Calculated properties

r²SCAN+rVV10 predicts that the band of the symmetric Si-C stretch of CH3 bonded to Si (mixed with the motion of the slab's own bonds; rock of CH3 bonded to Si; one mode per cell) at the reacting site after the step O-H* + SiMe3(NMe2) → O-SiMe3* + HNMe2 on amorphous Al<sub>2</sub>O<sub>3</sub> with 7.2 OH/nm² (in-plane cell area of 1.1 nm²) (remark: such values missed their lab check in r2SCAN+rVV10; one small patch, and a learned potential made the glass; the product may have lower forms) has a vibrational frequency in the harmonic approximation of 653 cm-1 and a harmonic wavenumber after deuteration (H → D) of 583 cm-1.

GGA-PBEsol gives B27-titanium monoboride a unit-cell parameter a of 6.0582 angstrom, a b of 3.0332 angstrom and a cell length c of 4.527 angstrom. Experimentally, it has a = 6.12, b = 3.06, c = 4.56 Å (diffraction, on the paper's own axes).

r²SCAN-D4//ωB97X-D3(BJ) predicts that gaseous RuMe⁻ (triplet, anion of: methylruthenium) (remark: the singlet is spin-contaminated, so the true gap is probably about twice this) has a ΔE<sub>elec</sub>(singlet − triplet) of 0.56 eV.

DD-r²SCAN gives a substitutional Te dopant in diamond cubic silicon (Fd-3m, cubic) (lowest-energy structure taken separately for each charge) a (+1/0) CTL above the VBM of 0.94 eV, a linear pressure coefficient of ε(+1/0) − E<sub>VBM</sub> of -11 meV/GPa and a pressure coefficient of E<sub>C</sub> − ε(+1/0) of -6 meV/GPa. Experimentally, Si (Fd-3m) has a defect level below the conduction band of 198.8 meV (for Te, neutral substitutional donor, ground state 1s(A1)).

RPBE gives Rh_2/TiN(100) (clean surface) (lowest-energy structure found, unreacted with the surface) (remark: the same calculation in r2SCAN+rVV10 missed its lab check) an energy gain per atom on clustering of isolated adatoms (positive if clustering is favorable) of 0.25 eV, an energy to remove one atom from the cluster as an isolated adatom of 0.51 eV, a formation energy per atom with respect to bulk metal of 1.51 eV and an energy released per atom on forming the adsorbed cluster from free gas-phase atoms (positive if exothermic) of 3.48 eV.

ωB97M-V//ωB97X-D3(BJ) predicts that the gas-phase dissociation InH3(NHMe2)⁺ (in loosely held pieces) → InH2(NHMe2)⁺ + H (remark: not checked against measurements) has a dissociation energy at 0 K of 1.13 eV.

r²SCAN with a full core hole gives an O atom (neighbours Ga at 1.92 Å (which has 4 O), Zn at 1.99 Å (4 O), In at 2.15 Å (5 O), In at 2.48 Å (6 O); 2.55 Å from the defect) at an O vacancy (charge 0; the missing O was bonded to 2 In, 1 Ga and 1 Zn; nearest metals In at 1.4 Å, Ga at 1.7 Å, Zn at 2.5 Å, In at 2.5 Å and In at 3.7 Å) in non-crystalline In–Ga–Zn oxide with [In]:[Ga]:[Zn] = 3:1:1 (spectrum broadened by 1 eV, photon energies calibrated using the experimental ZnO peak) (remark: not checked against measurements; a learned potential made the glass) a X-ray absorption cross-section σ at O K-edge peak 1 of 3 of 1.19 Mb, a cross section at the 2nd of 3 maxima in the O K-edge NEXAFS of 0.80 Mb and a photoabsorption cross-section σ at the 3rd of 3 O K-edge peaks of 0.45 Mb.

ωB97M-V without VV10//ωB97X-D3(BJ) gives gaseous TaO(OH) (name: hydroxooxotantalum) (remark: not checked against measurements; spin-contaminated) a mean static electronic polarizability ⟨α⟩ of 10.2 Å³.

r²SCAN with spin–orbit coupling gives Lu<sub>3</sub>Cu<sub>4</sub>Si<sub>4</sub> (Immm, orthorhombic) (structure optimized with r2SCAN, axes chosen so that c > b > a) a v<sub>F</sub> (Fermi-surface average) of 6.30 ×10⁵ m/s.

r²SCAN gives Mn at the (11-23)[1-100] symmetric tilt grain boundary in hcp Ru (substituting for Ru, 3.63 solute atoms per nm²) a shortest manganese-ruthenium distance of 2.63 angstrom, a q<sub>Bader</sub>(Mn solute) of 0.77 e, an extra boundary-normal displacement of the grains compared with the clean boundary (positive = expansion) of 0.00 angstrom and a local magnetic moment on the Mn solute of 3.65 Bohr magnetons.

PBE0-D3(BJ)//ωB97X-D3(BJ) predicts that the gas-phase dissociative electron attachment e⁻ + Sb(iPr)Cl2 → SbCl2⁻ + iPr (remark: not checked against measurements; a ground state's spin is unsure) has a thermodynamic threshold (T = 0 K) of 0.41 eV.

HSE06 on r²SCAN+rVV10 geometries predicts that layered hexagonal (held flat) GaN with La on 33.3% of the cation sites (clamped to the wurtzite phase's (0001) plane at 0% biaxial strain, one quasi-random Ga32La16N48 cell) (remark: not checked against measurements) has a ΔE relative to the wurtzite film of 287.2 meV per formula unit.

PBEsol on r²SCAN geometries gives an interstitial Co atom in borosilicate glass with a B:Si ratio of 4:15 (total charge +1, E<sub>F</sub> halfway between the band edges, sample mean over cells with the metal at each cell's lowest-energy site) (remark: not checked against measurements; the glass is a bond-switching model) a solution energy referenced to bulk Co of 3.70 eV and a formation energy with μ_Co set to the energy of an isolated Co atom of -2.12 eV.

r²SCAN predicts that an N atom (bonded to 6 Ti at 2.10 to 2.20 Å; 2.9 Å from the defect's centre; 4.3 Å into the electrode from the electrode's outer plane) at O on N's site (4.3 Å into the electrode from the electrode's outer plane) in a stack of metal-insulator-metal stack of monoclinic (010) ZrO<sub>2</sub> with (001) TiN electrodes and an additional oxygen dose of 5.5 × 10¹⁴ atoms/cm² (remark: one small model of the interface) has a net atomic charge of N from Bader analysis of the ground state of -1.83 e.

ωB97M-V//ωB97X-D3(BJ) predicts that the reaction SiH<sub>2</sub>I<sub>2</sub>(g) + SiH<sub>4</sub>(g) → SiH<sub>3</sub>SiH<sub>2</sub>I(g) + HI(g) (remark: not checked against measurements) has an enthalpy of reaction at 298 K of 75.9 kJ/mol, a Gibbs free energy of reaction at 100 °C and 1 bar of 69.9 kJ/mol, a Gibbs free energy of reaction at 200 °C and 1 bar of 68.2 kJ/mol, a Gibbs free energy of reaction at 300 °C and 1 bar of 66.2 kJ/mol and a Gibbs free energy of reaction at 400 °C and 1 bar of 64.1 kJ/mol.

TASK predicts that a single oxygen vacancy with an added SH unit near the amorphous Al<sub>2</sub>O<sub>3</sub>/amorphous InGaZnO<sub>4</sub> heterointerface (d<sub>int</sub> = 0.6 Å (in a-Al<sub>2</sub>O<sub>3</sub>, from interface #1)) (remark: one site in one model; one charge is only metastable; the glass itself may hold the carrier; the passivant doesn't stay bonded at the defect; includes a wider rearrangement of the stack; the same calculation in HSE06 missed its lab check) has a trap energy E<sub>T</sub> − E<sub>V</sub> for the +2/+1 transition, with respect to the a-InGaZnO<sub>4</sub> valence band of -0.23 eV.

ωB97M-V/SMD//B3LYP-D4 gives the aqueous reaction NH3 + SiH2(SiH3)2 → SiH2(NH2)(SiH3) + SiH4 (undissociated molecules at 1 mol/L in pure water, no explicit solvent) (remark: checked against only a few measurements) a Gibbs free energy of reaction at 25 °C of -33.5 kJ/mol and a reaction electronic energy of -26.5 kJ/mol.

transition-state theory on r²SCAN+rVV10 gives the reaction Si-H + H2 → Si-H + H2 of one molecule with one Si-H bond in a-SiN:H with 20 at.% H (Si<sub>44</sub>N<sub>62</sub>H<sub>26</sub> model) (one representative 1.48 Å bond, attacked Si coordinated by 1 H and 3 N, leaving H by 1 Si) (remark: not checked against measurements; the glass is a bond-switching model; other bonds change too; may be several orders of magnitude too high; no tunnelling or back reaction) a lg k at 25 °C (rate constant k in s⁻¹, reactant molecule already beside the bond) of -31.2 and a log10 of the reaction rate per bond in s⁻¹ at 25 °C, in equilibrium with the gas at 1 bar of -36.9.

GGA-PBEsol predicts that Hf<sub>0.5</sub>Zr<sub>0.5</sub>O<sub>2</sub>:Gd (Pca2₁, 6.25% cation-site substitution, 1.56% of O sites vacant for charge balance) ((111) film, -3% biaxial strain, Hf<sub>15</sub>Zr<sub>15</sub>Gd<sub>2</sub>O<sub>63</sub> SQS cell, homogeneous polarization switching via Pbcm with O crossing the cation planes) (remark: not checked against measurements) has an energy barrier to polarisation reversal, ΔE<sub>b</sub> of 113.3 meV per formula unit, an end-point energy difference of the switching path (final minus initial) at fixed dopant arrangement of 11.3 meV per formula unit and a ½ΔP on switching, c-axis component of 62.6 μC/cm2.

transition-state theory on ωB97M-V//r²SCAN+rVV10 gives tetrakis(dimethylamido)hafnium adsorbed on a full inhibitor layer of 1,2,4-triazole (bound by triazole + OH* → C2H2N3* + H2O; 4.2 per nm²) on amorphous HfO<sub>2</sub> with 6.7 OH/nm² (1.19 nm² supercell, gas pressure 10 Pa) (remark: not checked against measurements; one patch of a glass that a learned potential made; with estimated vibrations) a base-10 logarithm of the equilibrium fractional coverage of the intact adsorbate at 250 °C, without reactions of -4.3.

ωB97X-D3(BJ) gives the MoF<sub>6</sub> + SiCl<sub>4</sub> → MoClF<sub>5</sub> + SiCl<sub>3</sub>F TS (ligand exchange, gas phase) (singlet pathway) an absolute value of the imaginary frequency of 77 cm-1 and a total Hirshfeld charge of the reactant 1 fragment of 0.04 e.

r²SCAN gives the Al vacancy on Al-terminated CsCl-type ScAl(100) (ideal cut, lowest-energy termination) (remark: not checked against measurements; uses lower magnetic states in which it wasn't relaxed) a HTST prefactor of 7.6 THz and a magnitude of the imaginary frequency at the transition state of 1.8 THz.

r²SCAN+rVV10 predicts that tetragonal (P42/nmc) ZrO<sub>2</sub>:Nd with Nd at a cation-site fraction of 6.25% and compensating V_O at an O-site fraction of 1.56% (no applied stress, one SQS realization with cell contents Zr<sub>30</sub>Nd<sub>2</sub>O<sub>63</sub>) (remark: this method missed its lab check) has an energy referenced to the polar Pca21 structure of -0.5 meV per formula unit.

ωB97M-V//PBE0-D3(BJ) gives the gas-phase reaction SnF4(NMe3) → SnF4 + NMe3 (remark: not checked against measurements) a bond dissociation energy at 298 K (as an enthalpy) of 141.3 kJ/mol, a Gibbs free energy of reaction at 298 K and 1 bar of 91 kJ/mol, a Gibbs free energy of reaction at 500 K and 1 bar of 56 kJ/mol and a Gibbs free energy of reaction at 700 K and 1 bar of 21 kJ/mol.

ωB97X-D3(BJ) predicts that the gas-phase silylation Ni(acac)2 + Si2H6 → Ni(SiH3)(acac) + SiH3OC(CH3)(CHC(CH3)(O)) (acac: acetylacetonate) (remark: a ground state's spin is unsure) has a length of the first reactant's nickel–oxygen bond undergoing reaction of 1.93 angstrom, a Ni-O Mayer BO (reacting bond, reactant 1) of 1.03 and an atomic charge of Ni in the first reactant from Hirshfeld population analysis of 0.42 e.

scalar-relativistic ωB97M-V predicts that the zinc–ruthenium neutral-atom pair in isolation (collision: head-on, energy: CM frame, electronic state: lowest found) (remark: not checked against measurements) has an internuclear separation at closest approach for E = 1 eV of 1.952 angstrom, an internuclear separation at closest approach for E = 3 eV of 1.803 angstrom, an internuclear separation at closest approach for E = 10 eV of 1.579 angstrom, an internuclear separation at closest approach for E = 30 eV of 1.334 angstrom, an internuclear separation at closest approach for E = 100 eV of 1.064 angstrom and an internuclear separation at closest approach for E = 300 eV of 0.830 angstrom.

r²SCAN on HSE06 geometries gives Mn on Zn's site in wurtzite ZnO (P63mc) (charge +1, spin 2, about Cs symmetry, nucleus: O with 1 Mn at 1.90 Å and 3 Zn at 2.02 to 2.07 Å, 1.9 Å from the atom with the most spin) a C<sub>Q</sub>(¹⁷O) of -1.89 MHz and a ∫(ρ↑ − ρ↓) dV over the atom's Voronoi cell of 0.055 electrons.

LAK gives Ni3CdN (Pm-3m) (r2SCAN structure) a G/A (ballistic) across (001) of 0.564 ×10¹⁵ S/m², a G/A (ballistic) across (110) of 0.566 ×10¹⁵ S/m² and a G/A (ballistic) across (111) of 0.563 ×10¹⁵ S/m².

transition-state theory on r²SCAN+rVV10 gives WCl5 adsorbed on methylated amorphous SiO2 (a model of SiOCH), with 2.8 Si-CH3 and 1.4 OH per nm² (1.45 nm² cell) (remark: not checked against measurements; one patch of a glass that a learned potential made; the slab may have a lower form) an activation energy of non-dissociative desorption at 250 °C (Arrhenius) of 0.81 eV, a log10 of the frequency factor for molecular desorption in s⁻¹ at 250 °C of 17.6, a log10 of the molecular desorption rate constant in s⁻¹ at 150 °C of 8.0, a log10 of the molecular desorption rate constant in s⁻¹ at 250 °C of 9.8, a log10 of the molecular desorption rate constant in s⁻¹ at 350 °C of 11.1 and a log10 of the molecular desorption rate constant in s⁻¹ at 450 °C of 11.9.

r²SCAN-D4//ωB97X-D3(BJ) gives gaseous Si(NCO)4 (name: tetrakis(isocyanato)silane) (remark: not checked against measurements) an IE_v of 10.30 eV, an adiabatic ionization energy of 10.40 eV, an electron affinity (adiabatic) of 0.59 eV and a VDE (anion) of 2.51 eV.

transition-state theory on rev-vdW-DF2//r²SCAN+rVV10 (no better than guessing on published processes) predicts that the initial uptake of tricarbonyl(trimethylenemethane)ruthenium after the inhibitor pyridine (100 Pa; a layer with a one-molecule gap in each cell wherever it stays) on pristine Mo(110) compared to a-SiO<sub>2</sub> with a surface OH density of 4.1 per nm² (partial pressure of the precursor: 10 Pa) (remark: this method missed its lab check on sticking probabilities; first steps on ideal surfaces, not a film's selectivity; one patch of a glass that a learned potential made; the reference surface relaxed to a lower form; the slab has a lower form; this approach missed its lab check on selectivity; uptake on Mo(110) is rough) has a log10 of the ratio of the uptake rate on Mo(110) to that on SiO<sub>2</sub> at 150 °C of -4.5.

HISS predicts that F on O's site in amorphous InGaZnO4 (cooled at 3 K/ps) (at an O site originally bonded to Ga at 1.85 Å, Zn at 2.03 Å, Zn at 2.07 Å, Zn at 2.09 Å) (remark: a learned potential made the glass; not checked against measurements; one site in one model) has a (+1/-1) CTL below the CBM of -0.47 eV.